Computed values

## T2-MgAl2C2 (space group #164)
DFT (PBEsol) results
orientationally averaged effective hole mass (harmonic average): 0.607 m_e

## TiMo2AlCo8 (space group P3m1)
DFT (PBEsol) results
heat of formation: -0.14 eV/atom

## InNa3Se2 (space group Pmmm)
HSEsol results
calculated Eg: 0.00 eV

## Pt2Sb (space group #129)
SevenNet-l3i5 (machine-learned potential) results
lowest zone-center optical phonon frequency (negative if imaginary): 20.97 cm-1

## PtNiO2 (space group R-3m)
DFT (PBEsol) results
remark: not the ground state
average volume per atom: 10.5 Å³ per atom

## NiZr (space group Pm-3m)
DFT (PBE) results
average volume per atom: 16.6 Å³ per atom
experiment: NiZr (Cmcm): volume = 16.65 Å³/atom (diffraction)

## InScAl2N4 (space group P3m1)
DFT (PBE) results
orientationally averaged effective hole mass (harmonic average): 0.738 m_e
Voigt–Reuss–Hill shear modulus: 70.35 GPa
E_VRH: 183.3 GPa
elastic modulus C11: 255.9 GPa
elastic modulus C12: 104.1 GPa

## Ge2In2Te5 (space group P-3m1)
MS2 results
remark: doubtful: it includes the strain energy of another functional's geometry
heat of formation: -0.17 eV/atom

## P2TaNbO8 (space group I-4m2), on the lattice of B2TaNbO8
DFT-LDA results
DOS within ~0.4 eV of EF: 0.390 states/eV per atom

## ScAlO3 (space group #12), +0.75% biaxial strain parallel to (001)
PET-OMat-S (machine-learned potential) results
average volume per atom: 10.8 Å³ per atom
experiment: unstrained ScAlO3 (Pnma): volume = 9.30 Å³/atom (293 K, diffraction)

## HfPtS4 (space group #10), +1.5% biaxial strain in (100), no Poisson relaxation
SevenNet-0+D3(BJ) (machine-learned potential) results
lowest zone-center optical phonon frequency (negative if imaginary): 42.56 cm-1

## C40 CrSi2 (space group #180)
DFT (PBEsol) results
Voigt–Reuss–Hill shear modulus: 167.4 GPa
E_VRH: 397.3 GPa
elastic modulus C11: 434.9 GPa
elastic modulus C12: 73.26 GPa
elastic modulus C13: 111.8 GPa
experiment: shear modulus = 153.3 GPa (single crystal), Young's modulus = 354.6 GPa, C11 = 372.2 GPa (single crystal), C12 = 45.3 GPa (single crystal), C13 = 82.6 GPa (single crystal)

## KCo2SnF9 (space group C2/c)
DFT (r2SCAN) results
maximum atom-resolved spin moment: 3.190 Bohr magnetons

## Fe2CoPd (space group Cmmm)
TPSS results
remark: doubtful: it includes the strain energy of another functional's geometry
heat of formation: 0.06 eV/atom

## WVS3Te (space group #31)
r2SCAN+rVV10 results
remark: doubtful: it includes the strain energy of another functional's geometry
heat of formation: -0.78 eV/atom

## 4H-SiC (space group P63mc), at 5 GPa
GW (G0W0 from PBEsol) results
calculated min. direct gap: 4.291 eV
experiment: SiC (cubic, F-43m) at ambient pressure: smallest direct gap = 6.0 eV (300 K)